At the HSE06 level, a neutral vacancy on the Ge sublattice in GeLi2S4Sn [Cm] (32 atoms/cell) shows a calculated maximum gap around the Fermi energy of 1.386 eV and a calculated HOMO-LUMO gap of 1.386 eV.
At the HSE06 level, a sheet of Sb6STe8 shows a calculated maximum gap around the Fermi energy of 1.109 eV and a calculated HOMO-LUMO gap of 1.109 eV.
At the r²SCAN level, a neutral vacancy on the Mg sublattice in magnesium manganese selenide (Mg2MnSe3) [Cm] (30 atoms/cell) (remark: not the ground state) shows a calculated maximum gap around the Fermi energy of 1.982 eV and a calculated HOMO-LUMO gap of 0.000 eV.
At the HSE06 level, a Na atom occupying a Ca lattice site in strontium calcium fluoride (Sr3CaF8) [I4/mmm] (on 1 of 4 sublattice sites) shows a calculated maximum gap around the Fermi energy of 8.431 eV, a calculated HOMO-LUMO gap of 0.256 eV, a total spin magnetic moment of the cell of 1 Bohr magnetons and a largest single-site spin moment (m_max) of 0.116 Bohr magnetons.
At the HSE06 level, AgBC4N4 [P-43m] shows a calculated maximum gap around the Fermi energy of 5.985 eV and a calculated HOMO-LUMO gap of 5.985 eV.
At the HSE06 level, MoO4P [Cmcm] (remark: not the ground state) shows a calculated maximum gap around the Fermi energy of 2.340 eV, a calculated HOMO-LUMO gap of 2.340 eV and a largest single-site spin moment (m_max) of 1.993 Bohr magnetons.
According to evGW0@r²SCAN, strontium lanthanum ruthenium oxide (SrLa2RuO6) [R-3] (remark: doubtful) has a calculated maximum gap around the Fermi energy of 1.846 eV.
According to HSE06, a neutral vacancy on the Se sublattice (next to 2 Cd and 2 Zn) in cadmium mercury zinc selenide (Cd2HgZnSe4) [Amm2] (32 atoms/cell) has a calculated maximum gap around the Fermi energy of 1.306 eV and a calculated HOMO-LUMO gap of 1.306 eV.
At the OFR2 level, a Cl atom occupying a Se lattice site in Ag2BaSe2SiTe2 [Fmm2] (on 1 of 8 sublattice sites) shows a calculated maximum gap around the Fermi energy of 0.327 eV and a calculated HOMO-LUMO gap of 0.000 eV.
At the HSE06 level, Fe substituting for Sn in Sr2SnO4 [P42/ncm] (1 in 4) shows a calculated maximum gap around the Fermi energy of 1.510 eV, a calculated HOMO-LUMO gap of 1.510 eV, a total spin magnetic moment of the cell of 4 Bohr magnetons and a largest single-site spin moment (m_max) of 3.576 Bohr magnetons. When undoped Sr2SnO4 (Cmce) is measured, the optical gap is 4.6 eV (roughly, at an unstated temperature, by optical absorption).
According to HSE06, a Se atom occupying a N lattice site in BC4CuN4 [P-43m] (on 1 of 16 sublattice sites) has a calculated maximum gap around the Fermi energy of 2.024 eV, a calculated HOMO-LUMO gap of 0.806 eV, a total spin magnetic moment of the cell of 1 Bohr magnetons and a largest single-site spin moment (m_max) of 0.394 Bohr magnetons.
At the PBEsol level, Al substituting for Hg in Cd2HgTe3 [Cc] (1 in 6) shows a calculated maximum gap around the Fermi energy of 0.206 eV and a calculated HOMO-LUMO gap of 0.000 eV.
According to SOGGA11, As2CaGa2O7 [R32] has a calculated maximum gap around the Fermi energy of 4.428 eV and a calculated HOMO-LUMO gap of 4.428 eV.
According to HSE06, a Pd atom occupying a Zn lattice site in chalcopyrite-type P2SiZn (on 1 of 8 sublattice sites) has a calculated maximum gap around the Fermi energy of 1.250 eV and a calculated HOMO-LUMO gap of 0.000 eV. Experiment gives undoped P2SiZn (chalcopyrite, I-42d) a band gap of 2.17 eV.
According to PBEsol, a neutral At vacancy in a sheet of CdAt2 (36-atom cell) has a calculated maximum gap around the Fermi energy of 1.836 eV and a calculated HOMO-LUMO gap of 0.000 eV.
According to r²SCAN+SOC, a neutral S-on-Se antisite in SnPtS3Se [C2/m] (48-atom cell) has a calculated maximum gap around the Fermi energy of 0.960 eV and a calculated HOMO-LUMO gap of 0.960 eV.
According to rMS-RPBEl, BaO6RuSb [P312] has a calculated maximum gap around the Fermi energy of 0.372 eV and a calculated HOMO-LUMO gap of 0.372 eV.
According to PBEsol, Ta substituting for Nb in CsNbCl6 [R-3m] (1 in 4) has a calculated maximum gap around the Fermi energy of 2.079 eV and a calculated HOMO-LUMO gap of 2.079 eV.
At the HSE06@PBE level, Ba2Cl2PTl [P-6m2] shows a calculated maximum gap around the Fermi energy of 1.276 eV and a calculated HOMO-LUMO gap of 1.276 eV.
At the HSE06 level, a Cu atom occupying a Cd lattice site in magnesium cadmium mercury selenide (MgCdHg2Se4) [I-42m] (on 1 of 4 sublattice sites) shows a calculated maximum gap around the Fermi energy of 0.960 eV and a calculated HOMO-LUMO gap of 0.000 eV.
At the DD-RSH-CAM level, a neutral Ge vacancy (site 2 of 2) in SnGe3Se8 [C2] (36-atom cell) shows a calculated maximum gap around the Fermi energy of 2.054 eV and a calculated HOMO-LUMO gap of 2.054 eV.
At the HISS level, a Hg atom occupying a Cd lattice site (next to 4 S) in Cd2S2TeZn [P3m1] (on 1 of 8 sublattice sites) shows a calculated maximum gap around the Fermi energy of 0.779 eV and a calculated HOMO-LUMO gap of 0.779 eV.
At the r²SCAN level, a P atom occupying a S lattice site (site 5 of 5) in Cd8S5Te3 [Cm] (on 1 of 10 sublattice sites) shows a calculated maximum gap around the Fermi energy of 0.731 eV and a calculated HOMO-LUMO gap of 0.000 eV.
According to DD-RSH-CAM, Sn substituting for P in RbAlPH [P63mc] (1 in 18) has a calculated maximum gap around the Fermi energy of 1.740 eV, a calculated HOMO-LUMO gap of 1.740 eV, a total spin magnetic moment of the cell of 1 Bohr magnetons and a largest single-site spin moment (m_max) of 0.243 Bohr magnetons.
At the HSE06 level, a K atom occupying a Cs lattice site (8-fold site) in cesium cadmium hydride (Cs3CdH5) [I4/mcm] (on 1 of 24 sublattice sites) shows a calculated maximum gap around the Fermi energy of 3.639 eV and a calculated HOMO-LUMO gap of 3.639 eV.
According to DD-RSH-CAM, a Tl atom occupying a Cd lattice site (next to 4 Se) in Cd2Mg2Se3Te [Cm] (on 1 of 8 sublattice sites) (remark: doubtful: a hybrid seldom loses a moment, so this one has probably kept a false state from its start) has a calculated maximum gap around the Fermi energy of 1.490 eV, a calculated HOMO-LUMO gap of 0.000 eV, a total spin magnetic moment of the cell of 0.000 Bohr magnetons and a largest single-site spin moment (m_max) of 0.000 Bohr magnetons.
At the B1WC level, Co substituting for Hg in HgTe [P3221] (1 in 12) (remark: doubtful: the step to a band edge, which was taken from another method's bands, may not hold here) shows a calculated maximum gap around the Fermi energy of 1.191 eV and a calculated HOMO-LUMO gap of 1.191 eV. Measurements on undoped HgTe (phase not stated) find a band gap of 0.0 eV (zero-gap material).
At the optB88-vdW level, In substituting for Cd (site 2 of 5) in Cd5Zn3S8 [P3m1] (1 in 15) shows a calculated maximum gap around the Fermi energy of 1.048 eV and a calculated HOMO-LUMO gap of 0.000 eV.
At the sX-LDA level, a Pb atom occupying a Bi lattice site in Bi2O2S [C2/c] (on 1 of 16 sublattice sites) shows a calculated maximum gap around the Fermi energy of 1.287 eV and a largest single-site spin moment (m_max) of 0.227 Bohr magnetons.
According to HSE06, GeMgP2 [I-42d] has a calculated maximum gap around the Fermi energy of 2.144 eV and a calculated HOMO-LUMO gap of 2.144 eV. As measured, GeMgP2 (sphalerite, F-43m) has a band gap of 2.0 eV.
At the HSE06 level, CsRbHgSn intermetallic [Amm2] shows a calculated maximum gap around the Fermi energy of 0.677 eV and a calculated HOMO-LUMO gap of 0.677 eV.
At the HSE06 level, a Sc atom occupying a Zn lattice site in ilmenite-type GeO3Zn [R-3] (on 1 of 8 sublattice sites) shows a calculated maximum gap around the Fermi energy of 4.089 eV and a calculated HOMO-LUMO gap of 0.000 eV.